{"formula": "C40 VSi2", "sg": "P6222", "case": "(0001) surface, 10.5 Å film", "xc": "DFT (PBEsol)", "WF [eV]": 4.19, "experiment": "VSi2 (P6222): work function 3.2 eV (298 K)"}
{"formula": "Al1 As1 Ga2 P2", "sg": "P3m1", "xc": "DFT (PBE)", "average volume per atom [Å³/atom]": 21.8}
{"formula": "Al3P2As", "sg": "P3m1", "case": "(11-20) surface, 7.8 Å film", "xc": "HSE06@PBE", "computed band gap Eg [eV]": 1.96}
{"formula": "BN", "sg": "P-6m2", "case": "sheet, 3 layers", "xc": "non-SCC DFTB+LJ (tight binding)", "computed band gap Eg [eV]": 3.93, "experiment": "BN (P-6m2): optical gap 5.83 eV (film, 1 layer, UV-vis absorption)"}
{"formula": "Sb6STe8", "sg": "C2/m", "xc": "PBE+D3(BJ)", "a [angstrom]": 21.94, "b-axis lattice constant [angstrom]": 4.224, "c [angstrom]": 10.18, "density ρ [g/cm3]": 6.462, "mean nearest-neighbor separation [angstrom]": 2.986, "conventional-cell β [°]": 103.8}
{"formula": "Ti3Ta3Al2C4", "sg": "P3m1", "case": "neutral Al vacancy (next to 6 Al and 6 Ti), 48-atom cell", "xc": "DFT (PBEsol)", "electronic DOS in a window of about ±0.4 eV centered on the Fermi energy [states/eV per atom]": 0.425}
{"formula": "Li1 O2 Sc1", "sg": "I41/amd", "case": "V_Sc^0, 32-atom host supercell, chemical potentials taken from the elemental phases", "xc": "revPBE", "remark": "doubtful: it includes the strain energy of another functional's geometry", "energy of formation [eV]": 12.77}
{"formula": "Si1 Sn1", "sg": "Imm2", "xc": "DFT (r2SCAN)", "a [angstrom]": 4.248, "b-axis lattice constant [angstrom]": 7.354, "c [angstrom]": 7.321, "density ρ [g/cm3]": 4.263, "mean nearest-neighbor separation [angstrom]": 2.482, "minimum interatomic distance excluding H atoms [angstrom]": 2.371}